Crystal  Space group  System  measured  Functional  V/N [A^3/atom]
Mg4Rh3Ni  R-3m  -  -  HSE  14.4
rhombohedral sodium azide  -  -  -  SevenNet-0 (machine-learned potential)  15.3
Ga2NP  P3m1  -  -  PET-MAD-S 1.6 (machine-learned potential)  15.5
Mg2ScAg  F-43m  -  -  HSE  20.3
P2Te3  C2/m  -  -  r2SCAN+D3(BJ)  27.5
Ba2CdB2O6  C2/m  -  -  LDA  12.9
Ti2S  P63/mmc  -  Ti2S (Pnnm): volume = 14.72 Å³/atom (diffraction)  r²SCAN  16.1
Nb3Ru4Cu  I4/mmm  -  -  SevenNet-l3i5 (machine-learned potential)  15.4
ordered HgSe0.4Te0.6  R3m  -  -  LDA  31.6
Y2AlN3  Immm  (010) plane strained biaxially by +0.8%  -  LDA  12.5
Cs3RbAu4  Pm-3m  -  -  r²SCAN  46.8
BaPt3Cu2  P6/mmm  -  -  AM05  17.6
TiGeO4  Cmmm  -  -  rigid-ion Morse (force field)  9.9
CaAl2Se4  I422  -  -  PET-OMat-S+D3(BJ) (machine-learned potential)  24.3
ZnIn2ZrN4  I-4  -  -  PBEsol0  14.2
Hf5Cd  P4/mmm  +2% uniaxial strain along [100]  -  AM05  21.3